First-principles data

crystal; space group; system; functional; remark; result; measured
TaV2Mn3; P4/mmm; neutral Mn monovacancy (v_Mn) (next to 6 Mn, 4 Ta and 4 V), 24 atoms per supercell; AM05; -; density of states within about 0.4 eV of the Fermi level 0.589 states/eV per atom; -
Ba2YPdO6; Fm-3m; Sc on the Y site (Sc_Y), substituted fraction x = 1/4; r2SCAN meta-GGA; -; density of states within about 0.4 eV of the Fermi level 0.760 states/eV per atom; -
Ti4Mo2Si5; C2/c; -; vdW-DF-C09; -; density of states within about 0.4 eV of the Fermi level 0.509 states/eV per atom; -
NbRh; P4/mmm; Pd on the Rh site (Pd_Rh), Pd doping level: 25%; PBEsol+SOC; -; density of states within about 0.4 eV of the Fermi level 0.835 states/eV per atom; -
Ru3Pt2; I4/mmm; -; r2SCAN+rVV10; -; density of states within about 0.4 eV of the Fermi level 1.043 states/eV per atom; -
InAl2C; P63/mmc; Pb substituting for In, 1 in 8; DFT-LDA; -; density of states within about 0.4 eV of the Fermi level 0.161 states/eV per atom; -
ZrOsAs; P31m; Sb substituting for As (next to 6 Os and 3 Zr), 1 in 9; r2SCAN meta-GGA; doubtful: the cells may differ in a second way, such as a distortion that only some of them made, so their differences needn't come from the stated change; density of states within about 0.4 eV of the Fermi level 0.421 states/eV per atom; -
La2BiO2; I4/mmm; B on the O site (B_O), substituted fraction x = 1/10; vdW-DF3-opt1; -; density of states within about 0.4 eV of the Fermi level 0.233 states/eV per atom; -
AuCuIn2Sn4; P3m1; -; optB86b-vdW; -; density of states within about 0.4 eV of the Fermi level 0.475 states/eV per atom; -
Pd5Au2Ag; Pbam; -; MS-B86bl; -; density of states within about 0.4 eV of the Fermi level 1.113 states/eV per atom; -
Nb2WMo4; R3m; Cr on the Mo site (Cr_Mo) (next to 4 Mo and 4 Nb), substituted fraction x = 1/16; DFT (PBEsol); -; density of states within about 0.4 eV of the Fermi level 0.526 states/eV per atom; -
Ba3LiZn2Cd3Ga6; C2; -; HSE06 hybrid DFT; -; density of states within about 0.4 eV of the Fermi level 0.418 states/eV per atom; -
ZrNb2CN2; P-3m1; Pb on the Zr site (Pb_Zr), substituted fraction x = 1/4; HSE06 hybrid DFT; -; density of states within about 0.4 eV of the Fermi level 0.279 states/eV per atom; -
θ-Al2Cu; I4/mcm; Mg on the Cu site (Mg_Cu), Mg doping level: 25%; r2SCAN meta-GGA; -; density of states within about 0.4 eV of the Fermi level 0.294 states/eV per atom; -
Sn2Ge3; Cm; neutral Sn vacancy (site 4 of 4), 30-atom cell; HSE06 hybrid DFT; -; density of states within about 0.4 eV of the Fermi level 0.187 states/eV per atom; -
Zr3GeSi; C2/m; -; r2SCAN meta-GGA; -; density of states within about 0.4 eV of the Fermi level 0.682 states/eV per atom; -
Ta2TiNi3Al18; C2; -; TM; -; density of states within about 0.4 eV of the Fermi level 0.369 states/eV per atom; -
Ti2AgAl3; P3m1; Mn substituting for Ti (site 2 of 2), 1 in 8; DFT (PBEsol); -; "density of states within about 0.4 eV of the Fermi level 0.714 states/eV per atom; spin polarisation near the Fermi level 2.33 %; net spin moment of the cell 2.975 μB; largest spin moment on one atom 2.752 μB"; -
L10 CoPt; P4/mmm; -; r2SCAN+rVV10; -; "density of states within about 0.4 eV of the Fermi level 0.822 states/eV per atom; spin polarisation near the Fermi level -63.92 %; largest spin moment on one atom 2.159 μB"; ordered moment = 1.7 μB (for Co, on a powder)
Mg6IrBi2; P31m; -; DFT (PBEsol); -; density of states within about 0.4 eV of the Fermi level 0.368 states/eV per atom; -
Mg9Si5; P63/m; Mn substituting for Si (site 3 of 3), 1 in 10; HISS; -; "density of states within about 0.4 eV of the Fermi level 0.123 states/eV per atom; spin polarisation near the Fermi level -19.88 %; net spin moment of the cell 4.958 μB; largest spin moment on one atom 4.798 μB"; -
Pd2AuAg2In2; C2/m; neutral Pd antisite on the Au site (Pd_Au), 28 atoms per supercell; HSE06 hybrid DFT; -; density of states within about 0.4 eV of the Fermi level 0.270 states/eV per atom; -
C14 Laves phase ScTc2; P63/mmc; -; HSE06 hybrid DFT; -; density of states within about 0.4 eV of the Fermi level 0.681 states/eV per atom; -
Ni7RhAl8; I4/mmm; short dopant–dopant distance; HSE06 hybrid DFT; -; density of states within about 0.4 eV of the Fermi level 0.294 states/eV per atom; -